First-principles data

Crystal, Symmetry, Method, Remark, Result, experiment
Ba2AlH7, "C2/c, #15", r2SCAN, -, ε_inf 4.00; lattice contribution to the permittivity ε_latt 6.97; refractive index n 2.00; birefringence δ 0.051; normal-incidence reflectivity from ε_∞ 0.111; electronic contribution to the polarizability 16.8 Å³ per formula unit, -
BiInGeO5, "C2/c, #15", HSE06, -, ε_inf 4.35; refractive index n 2.09; birefringence δ 0.051; normal-incidence reflectivity from ε_∞ 0.124; electronic contribution to the polarizability 13.6 Å³ per formula unit, -
CaNiF5, "C2/c, #15", HSE06, -, ε_inf 2.38; refractive index n 1.54; birefringence δ 0.052; normal-incidence reflectivity from ε_∞ 0.046; electronic contribution to the polarizability 7.19 Å³ per formula unit, -
berthierite (FeSb2S4), Pnma, r²SCAN and HSE06, -, ε_inf 9.58; lattice contribution to the permittivity ε_latt 20.3; refractive index n 3.09; birefringence δ 0.570; normal-incidence reflectivity from ε_∞ 0.262; electronic contribution to the polarizability 27.7 Å³ per formula unit, -
Ba3SrMo2O9, P-3m1, r²SCAN+U and PBEsol+U, has imaginary modes, ε_inf 5.85; refractive index n 2.42; birefringence δ 0.074; normal-incidence reflectivity from ε_∞ 0.172; electronic contribution to the polarizability 33.8 Å³ per formula unit; maximum polar LO phonon wavenumber 785 cm⁻¹, -
Cu2MgO4, I41/amd, r2SCAN, -, ε_inf 5.73; lattice contribution to the permittivity ε_latt 3.44; refractive index n 2.39; birefringence δ 0.748; normal-incidence reflectivity from ε_∞ 0.169; electronic contribution to the polarizability 11.5 Å³ per formula unit, -
MgIn2HfO6, "R3, #146", HSE06, -, ε_inf 3.86; refractive index n 1.97; birefringence δ 0.054; normal-incidence reflectivity from ε_∞ 0.106; electronic contribution to the polarizability 14.1 Å³ per formula unit, -
AgInMo2O8, "P-3m1, #164", HSE06, -, ε_inf 3.32; refractive index n 1.82; birefringence δ 0.111; normal-incidence reflectivity from ε_∞ 0.085; electronic contribution to the polarizability 19.9 Å³ per formula unit, -
SrNb2V2O11, R-3m, r2SCAN, has imaginary modes, ε_inf 4.51; refractive index n 2.12; birefringence δ 0.155; normal-incidence reflectivity from ε_∞ 0.129; electronic contribution to the polarizability 30.9 Å³ per formula unit; maximum polar LO phonon wavenumber 1029 cm⁻¹, -
SbOF3, "P-1, #2", HSE06, -, ε_inf 2.24; refractive index n 1.50; birefringence δ 0.099; normal-incidence reflectivity from ε_∞ 0.039; electronic contribution to the polarizability 5.33 Å³ per formula unit, -
LuBiO4, "I4_1/a, #88", HSE06, -, ε_inf 5.10; refractive index n 2.26; birefringence δ 0.094; normal-incidence reflectivity from ε_∞ 0.149; electronic contribution to the polarizability 10.5 Å³ per formula unit, -
Ga2Ge2O7, "C2/m, #12", HSE06, -, ε_inf 3.41; refractive index n 1.85; birefringence δ 0.048; normal-incidence reflectivity from ε_∞ 0.088; electronic contribution to the polarizability 13.1 Å³ per formula unit, -
Mg6CrN5, "P6_3/mcm, #193", HSE06, -, ε_inf 5.30; refractive index n 2.30; birefringence δ 0.000; normal-incidence reflectivity from ε_∞ 0.155; electronic contribution to the polarizability 20.8 Å³ per formula unit, -
NbOBr2, C2, r²SCAN and r²SCAN+rVV10, -, ε_inf 5.43; lattice contribution to the permittivity ε_latt 7.70; refractive index n 2.33; birefringence δ 0.562; normal-incidence reflectivity from ε_∞ 0.159; electronic contribution to the polarizability 13.0 Å³ per formula unit, -
HfZrS4, "C2/m, #12", r²SCAN and r²SCAN+rVV10, -, ε_inf 7.52; lattice contribution to the permittivity ε_latt 20.5; refractive index n 2.74; birefringence δ 0.871; normal-incidence reflectivity from ε_∞ 0.217; electronic contribution to the polarizability 22.7 Å³ per formula unit, -
SrCoRuO5, "C2/c, #15", r²SCAN+U and HSE06, -, ε_inf 7.03; lattice contribution to the permittivity ε_latt 30.0; refractive index n 2.65; birefringence δ 0.163; normal-incidence reflectivity from ε_∞ 0.205; electronic contribution to the polarizability 16.4 Å³ per formula unit, -
Zr2Pt2InSb, "I-42d, #122", r2SCAN, -, ε_inf 16.3; lattice contribution to the permittivity ε_latt 4.12; refractive index n 4.04; birefringence δ 0.007; normal-incidence reflectivity from ε_∞ 0.364; electronic contribution to the polarizability 25.9 Å³ per formula unit, -
AgBi2VO6, "R3, #146", HSE06, -, ε_inf 6.20; refractive index n 2.49; birefringence δ 0.303; normal-incidence reflectivity from ε_∞ 0.182; electronic contribution to the polarizability 21.2 Å³ per formula unit, -
Sr2TaO3N, "Immm, #71", r2SCAN, has imaginary modes, ε_inf 5.30; refractive index n 2.30; birefringence δ 0.508; normal-incidence reflectivity from ε_∞ 0.156; electronic contribution to the polarizability 14.5 Å³ per formula unit; maximum polar LO phonon wavenumber 811 cm⁻¹, -
MnNbF6, "Fm-3m, #225", r²SCAN+U and HSE06, has imaginary modes, ε_inf 2.10; refractive index n 1.45; birefringence δ 0.000; normal-incidence reflectivity from ε_∞ 0.034; electronic contribution to the polarizability 8.80 Å³ per formula unit; maximum polar LO phonon wavenumber 656 cm⁻¹, -
MgVSi2O6, "C2/c, #15", r²SCAN+U and HSE06, -, ε_inf 2.90; lattice contribution to the permittivity ε_latt 3.30; refractive index n 1.70; birefringence δ 0.016; normal-incidence reflectivity from ε_∞ 0.068; electronic contribution to the polarizability 10.3 Å³ per formula unit, -
Mg2BN2Br, "C2/c, #15", HSE06, -, ε_inf 3.45; refractive index n 1.86; birefringence δ 0.192; normal-incidence reflectivity from ε_∞ 0.090; electronic contribution to the polarizability 9.95 Å³ per formula unit, -
Sr2CaO3, "Fddd, #70", r2SCAN, -, ε_inf 3.53; lattice contribution to the permittivity ε_latt 13.6; refractive index n 1.88; birefringence δ 0.002; normal-incidence reflectivity from ε_∞ 0.093; electronic contribution to the polarizability 10.5 Å³ per formula unit, -
β-Ge3N4, -, HSE06, -, ε_inf 4.54; refractive index n 2.13; birefringence δ 0.035; normal-incidence reflectivity from ε_∞ 0.130; electronic contribution to the polarizability 11.2 Å³ per formula unit, Ge3N4 (Fd-3m): refractive index = 2.4 (Brillouin scattering combined with laser ultrasonics)
Bi4O7, "P-1, #2", r2SCAN, -, ε_inf 6.09; lattice contribution to the permittivity ε_latt 29.4; refractive index n 2.47; birefringence δ 0.147; normal-incidence reflectivity from ε_∞ 0.179; electronic contribution to the polarizability 25.8 Å³ per formula unit, -
tephroite (Mn2SiO4), -, r²SCAN+U and HSE06, -, ε_inf 3.25; lattice contribution to the permittivity ε_latt 6.37; refractive index n 1.80; birefringence δ 0.041; normal-incidence reflectivity from ε_∞ 0.082; electronic contribution to the polarizability 8.32 Å³ per formula unit, "refractive index = 1.786 (tephroite, at 589 nm), size of the birefringence = 0.047 (tephroite, at 589 nm)"
Mn3O2(BO3), "Pbam, #55", HSE06, -, ε_inf 4.88; refractive index n 2.21; birefringence δ 0.404; normal-incidence reflectivity from ε_∞ 0.142; electronic contribution to the polarizability 12.5 Å³ per formula unit, -
Ag2MnP2S6, "C2/c, #15", HSE06, -, ε_inf 5.86; refractive index n 2.42; birefringence δ 0.419; normal-incidence reflectivity from ε_∞ 0.173; electronic contribution to the polarizability 33.4 Å³ per formula unit, -
TaOF3, "Cmcm, #63", r²SCAN and r²SCAN+rVV10, -, ε_inf 3.10; lattice contribution to the permittivity ε_latt 18.1; refractive index n 1.76; birefringence δ 0.258; normal-incidence reflectivity from ε_∞ 0.076; electronic contribution to the polarizability 6.29 Å³ per formula unit, -
PtCrHfO6, "P4_2nm, #102", HSE06, -, ε_inf 7.10; refractive index n 2.66; birefringence δ 0.040; normal-incidence reflectivity from ε_∞ 0.206; electronic contribution to the polarizability 15.8 Å³ per formula unit, -
CuC2O2N2H10Cl2, "P-1, #2", r²SCAN+rVV10 and HSE06, -, ε_inf 2.86; lattice contribution to the permittivity ε_latt 1.99; refractive index n 1.69; birefringence δ 0.114; normal-incidence reflectivity from ε_∞ 0.066; electronic contribution to the polarizability 15.9 Å³ per formula unit, -
SrAl2Te4, I422, r²SCAN and r²SCAN+rVV10, -, ε_inf 6.60; lattice contribution to the permittivity ε_latt 4.32; refractive index n 2.57; birefringence δ 0.283; normal-incidence reflectivity from ε_∞ 0.193; electronic contribution to the polarizability 35.9 Å³ per formula unit, -